Computed values

We ran PBEsol on the V-W-Cr compound V4W3Cr (P4/mmm) and found that its bulk modulus B is 256 GPa. We ran HSE06 on Li1 Lu1 S1 Se1 (P1) and found that its bulk modulus B is 48 GPa. When the Mg-Ti-Pd-In compound MgTiPdIn (P4mm) is calculated with HSE06, the bulk modulus B is 82 GPa. We ran SevenNet-0+D3(BJ) (machine-learned potential) on K2 S3 Se1 Sr1 Zn2 (Cm) and found that its bulk modulus B is 28 GPa. We ran PET-OMat-S (machine-learned potential) on the vanadium titanium molybdenum oxide V2TiMoO8 (Cmm2) and found that its bulk modulus B is 206 GPa. When the niobium vanadium oxide NbVO5 (P4/nmm) is calculated with PBEsol, the bulk modulus B is 95 GPa. When the Ti-Ir-Co compound Ti4Ir2Co (R-3m) is calculated with MACE-MPA-0 (machine-learned potential), the bulk modulus B is 163 GPa. We ran PBEsol on the Sr-Ag-In compound Sr2Ag6In (P-3m1) and found that its bulk modulus B is 62 GPa. When the cesium zinc tin selenide Cs2ZnSnSe4 (I-42m) is calculated with HSE06, the bulk modulus B is 19 GPa. When cubic GeSe is calculated with rev-vdW-DF2, the bulk modulus B is 62 GPa. Experiment gives GeSe (Pnma) a bulk modulus of 37.9 GPa. We ran PBEsol on the silver gold selenide Ag3AuSe2 (R32) and found that its bulk modulus B is 70 GPa. When the Au-Sn compound Au8Sn (I4/mmm) is calculated with PET-OMAD-S (machine-learned potential), the bulk modulus B is 142 GPa. We ran PBEsol on the Ru-Rh-Ni compound Ru4Rh3Ni (P-6m2) and found that its bulk modulus B is 307 GPa. We ran HSEsol on perovskite RbCaH3 and found that its bulk modulus B is 27 GPa. When the Mo-Pt compound MoPt4 (I4/mmm) is calculated with PBEsol, the bulk modulus B is 290 GPa. We ran WC on Li4Sr2AsPH2 (Amm2) and found that its bulk modulus B is 41 GPa. When RhPdCuIn (F-43m) is calculated with PET-OMat-S (machine-learned potential), the bulk modulus B is 151 GPa. We ran PET-OMAD-S (machine-learned potential) on Ta2S3 (P21/m) and found that its bulk modulus B is 106 GPa. We ran r2SCAN on the rhodium nickel indium boride Rh2NiInB (P4/mmm) and found that its bulk modulus B is 205 GPa. When Au1 O2 Rb5 Te1 (P4/mmm) is calculated with r2SCAN, the bulk modulus B is 22 GPa. When the strontium titanium nickel arsenide SrTiNiAs2 (I-4m2) is calculated with MACE-MPA-0 (machine-learned potential), the bulk modulus B is 68 GPa. We ran MACE-MPA-0 (machine-learned potential) on As1 Ca4 Cd2 P3 Zn2 (Pm) and found that its bulk modulus B is 48 GPa. We ran PBEsol on the Rh-Co-Al compound Rh2CoAl3 (P4/mmm) and found that its bulk modulus B is 205 GPa. When O8 Si1 W3 (Immm) is calculated with PET-OMAD-S (machine-learned potential), the bulk modulus B is 288 GPa. We ran r2SCAN on Ag2 Bi1 K4 Sb1 (Amm2) and found that its bulk modulus B is 19 GPa. We ran MACE-MPA-0 (machine-learned potential) on the La-Pd-Rh compound La4PdRh3 (Cm) and found that its bulk modulus B is 70 GPa. We ran SevenNet-l3i5 (machine-learned potential) on Hg3S2Se (Cc) and found that its bulk modulus B is 47 GPa. We ran PET-MAD-S 1.6 (machine-learned potential) on the calcium tin selenide CaSnSe2 (P4/mmm) and found that its bulk modulus B is 52 GPa. We ran PET-OMat-S (machine-learned potential) on the copper mercury indium telluride CuHgInTe3 (Cm) and found that its bulk modulus B is 38 GPa. We ran PBEsol on La2 Lu1 O4 Te2 Y1 (Amm2) and found that its bulk modulus B is 80 GPa. When the Fe-Ni-Ga compound Fe3NiGa12 (Amm2) is calculated with MACE-MPA-0 (machine-learned potential), the bulk modulus B is 92 GPa. When Rb2PdCl3I (Amm2) is calculated with PBEsol, the bulk modulus B is 12 GPa.